Calculated properties

1. Hf2TiS5Se (Cm, #8), ε_[100] = +4.5%, uniaxial: r²SCAN theoretical lowest direct bandgap 0.720 eV
2. half-Heusler TiCoSb, ε_[110] = -3%, uniaxial: GGA-PBEsol theoretical lowest direct bandgap 1.697 eV
3. In5AlP3As3 (P3m1, #156): rev-vdW-DF2 theoretical lowest direct bandgap 0.190 eV
4. Mg2ZnO3 (I4/mmm, #139), ε_[001] = +0.8%, uniaxial: AM05 theoretical lowest direct bandgap 3.216 eV
5. wurtzite Si0.5Ge0.5, -1.2% (0001) biaxial strain: MS1 theoretical lowest direct bandgap 1.289 eV
6. Ba3GaN3 (P63/m): DFT-LDA theoretical lowest direct bandgap 0.527 eV
7. Cs2AuI (Fm-3m, #225): SCAN+rVV10 theoretical lowest direct bandgap 3.533 eV
8. Li2PbGeCl6 (R3, #146): EV93 theoretical lowest direct bandgap 4.291 eV
9. Bi2Se3 (P-421c, #114): vdW-DF-C09 theoretical lowest direct bandgap 0.802 eV [experiment: Bi2Se3 (quintuple-layer structure, R-3m): band gap = 0.3 eV (ARPES)]
10. BaLa2ZnTe5 (I4/mcm, #140): HSE theoretical lowest direct bandgap 0.805 eV
11. ordered NaAl0.5Ga0.5S2 (I-42m, #121), fixed Na2AlGaSe4 cell: r²SCAN theoretical lowest direct bandgap 3.106 eV
12. BF2 (P21/c, #14), at 2 GPa: PBE0 theoretical lowest direct bandgap 7.577 eV
13. ZnAl6SnN8 (P-42m): HSE theoretical lowest direct bandgap 3.447 eV
14. BaZrO3 (I4/mcm, #140): PBE0 theoretical lowest direct bandgap 5.463 eV [experiment: BaZrO3 (cubic perovskite, Pm-3m): smallest direct gap = 5.3 eV (Γ-Γ)]
15. SiO2 (P6322, #182): r2SCAN+D4 theoretical lowest direct bandgap 6.265 eV [experiment: SiO2 (P42/mnm): optical gap = 8.75 eV (single crystal, 290 K, optical absorption threshold)]
16. LiCd2GaS4 (I-42m): HSE theoretical lowest direct bandgap 3.057 eV